First-principles data

- ScTi₃Co₆Ni₂ (space group R3m): GGA-PBEsol DOS within ~0.4 eV of E_F 1.275 states/eV per atom, spin polarization P close to the Fermi level -16.97 %, maximum local spin moment 0.682 μ_B
- AgMnSnSe4 (space group Imma), neutral Se vacancy (next to 1 Ag, 1 Mn and 2 Sn), 28-atom cell: HSE DOS within ~0.4 eV of E_F 0.218 states/eV per atom, spin polarization P close to the Fermi level 56.74 %, net μ_spin per cell 14.25 μ_B, maximum local spin moment 4.202 μ_B
- HfNb₂C₂ (space group C2/m), Na atom occupying a Hf lattice site, site fraction 1/7: GGA-PBEsol DOS within ~0.4 eV of E_F 0.420 states/eV per atom
- Zr₃ZnP (space group Cmcm): BLYP DOS within ~0.4 eV of E_F 0.742 states/eV per atom
- LaAuAs (space group P3m1): DFT-LDA DOS within ~0.4 eV of E_F 0.555 states/eV per atom
- TiV₂C₂ (space group Immm), N atom occupying a C lattice site, x_N = 25%: GGA-PBEsol DOS within ~0.4 eV of E_F 0.434 states/eV per atom
- HfZr₃WC₅ (space group R3m), neutral Zr vacancy (site 1 of 3), simulation box of 30 atoms: r²SCAN DOS within ~0.4 eV of E_F 0.376 states/eV per atom
- RuCo3CuAl3 (space group P4mm), neutral Al vacancy (next to 5 Al, 5 Co and 4 Ru), 32-atom cell: GGA-PBEsol (remark: doubtful) DOS within ~0.4 eV of E_F 0.780 states/eV per atom, spin polarization P close to the Fermi level -30.77 %, net μ_spin per cell 10.26 μ_B, maximum local spin moment 1.714 μ_B
- DyNi₂P₂ (space group I4/mmm), Y atom occupying a Dy lattice site, site fraction 1/5: GGA-PBEsol DOS within ~0.4 eV of E_F 1.083 states/eV per atom, spin polarization P close to the Fermi level -64.53 %, net μ_spin per cell 18.49 μ_B, maximum local spin moment 4.696 μ_B
- TaRh₆Pt₅ (space group Cmmm), neutral Rh vacancy (next to 7 Pt, 4 Rh and 1 Ta), simulation box of 36 atoms: r²SCAN+SOC DOS within ~0.4 eV of E_F 1.079 states/eV per atom
- Al₄Hf₂ZrC₆ (space group R3m), neutral Zr-on-Hf antisite defect (site 1 of 2), simulation box of 52 atoms: HSE DOS within ~0.4 eV of E_F 0.094 states/eV per atom
- PtCuAl₄ (space group C2/m), neutral Pt-on-Al antisite defect (next to 1 Cu and 3 Pt), simulation box of 36 atoms: GGA-PBEsol DOS within ~0.4 eV of E_F 0.357 states/eV per atom
- CaNiGa6 (space group P4/mmm), neutral Ga vacancy (5-fold site), 32-atom cell: HSE DOS within ~0.4 eV of E_F 0.253 states/eV per atom
- vanadyl molybdate (space group P4/n): r²SCAN-L DOS within ~0.4 eV of E_F 0.142 states/eV per atom, spin polarization P close to the Fermi level 33.70 %, maximum local spin moment 0.799 μ_B [measured: ordered moment = 0.41 μB (for V, 2 K, neutron powder diffraction)]
- Pd₂CuIn₄ (space group R3̄m), neutral In vacancy (6-fold site), simulation box of 28 atoms: HSE DOS within ~0.4 eV of E_F 0.387 states/eV per atom
- Ti4CSb2P (space group P-3m1), neutral C vacancy, 32-atom cell: GGA-PBEsol DOS within ~0.4 eV of E_F 0.659 states/eV per atom
- ZrNb₃N₄ (space group P6̄m2), neutral N vacancy (next to 6 Nb), simulation box of 32 atoms: HSE DOS within ~0.4 eV of E_F 0.291 states/eV per atom
- La₃ZnO (space group Imma), neutral La vacancy (13-fold site), simulation box of 30 atoms: GGA-PBEsol (remark: doubtful: a label or description may not fit the structure that was computed) DOS within ~0.4 eV of E_F 0.844 states/eV per atom
- CaLa₃Te₄ (space group P6₃/mmc), Se atom occupying a Te lattice site (next to 3 Ca and 3 La), x_Se = 12.5%: HSE03 DOS within ~0.4 eV of E_F 0.466 states/eV per atom
- La4PtNiPd2 (space group Pmm2): HISS DOS within ~0.4 eV of E_F 0.594 states/eV per atom, formation energy referenced to the Pmm2 phases of La₄PtPd₃ and La₄PtNi₃ 5.953 meV atom⁻¹
- Pd₃Se (space group Cmcm): HISS DOS within ~0.4 eV of E_F 0.242 states/eV per atom
- La₅Ru₂Ga (space group Fmmm), Pb atom occupying a Ga lattice site, site fraction 1/4: GGA-PBEsol DOS within ~0.4 eV of E_F 0.900 states/eV per atom
- CaHfIr (space group P4/nmm): r²SCAN+SOC DOS within ~0.4 eV of E_F 0.849 states/eV per atom
- 1T-tantalum disulphide: BLYP+SOC DOS within ~0.4 eV of E_F 0.482 states/eV per atom